| Crystal | Symmetry | measured | Method | Volume [Å³/atom] |
|---|---|---|---|---|
| LiAgCl<sub>2</sub> | Pmmn, No. 59 | - | DFT (PBE) | 20.0 |
| La<sub>2</sub>Pd<sub>2</sub>Pt<sub>2</sub>Ga<sub>3</sub>Al<sub>3</sub> | P-3m1, No. 164 | - | DFT (PBEsol) | 18.1 |
| Al<sub>2</sub>AsPO<sub>8</sub> | I-4, No. 82 | - | MACE-MPA-0+D3(BJ) (machine-learned potential) | 15.9 |
| rhombohedral lithium niobate | R3c, No. 161 | volume 10.62 Å³/atom (300 K, diffraction) | MACE-MPA-0+D3(BJ) (machine-learned potential) | 10.8 |
| gallium antimonide | - | - | CHGNet 0.3.0 (machine-learned potential) | 30.0 |
| 2H-silicon carbide | P6<sub>3</sub>mc, No. 186 | volume 10.34 Å³/atom (diffraction) | PBEsol+D3 | 10.4 |
| PdCuSi<sub>4</sub> | R-3m, No. 166 | - | r2SCAN+rVV10 | 15.2 |
| aluminum | - | volume 16.41 Å³/atom (diffraction) | EAM (force field) | 16.6 |